{"formula": "chalcopyrite CuGaTe2", "sg": "I-42d", "case": "temperature: 300", "xc": "Boltzmann equation in the hybrid HSE06", "orientationally averaged κph at T = 300 K from the BTE with HSE06 force constants [W/m·K]": 9.95, "κL along the lowest-κ direction at 300 K (HSE06, BTE) [W/m·K]": 9.76, "lattice thermal conductivity anisotropy ratio κ_max/κ_min at 300 K (BTE, HSE06)": 1.06, "average phonon linewidth as a percentage of frequency at 300 K from a BTE calculation at the HSE06 level [%]": 1.10, "expt.": "thermal conductivity = 7.4 W/(m K) (300 K)"}
{"formula": "PdSnF6", "sg": "R-3, rhombohedral", "case": "temperature: 300", "xc": "Boltzmann equation in the hybrid HSE06", "remark": "without scattering by spins", "orientationally averaged κph at T = 300 K from the BTE with HSE06 force constants [W/m·K]": 3.54, "κL along the lowest-κ direction at 300 K (HSE06, BTE) [W/m·K]": 3.16, "lattice thermal conductivity anisotropy ratio κ_max/κ_min at 300 K (BTE, HSE06)": 1.36}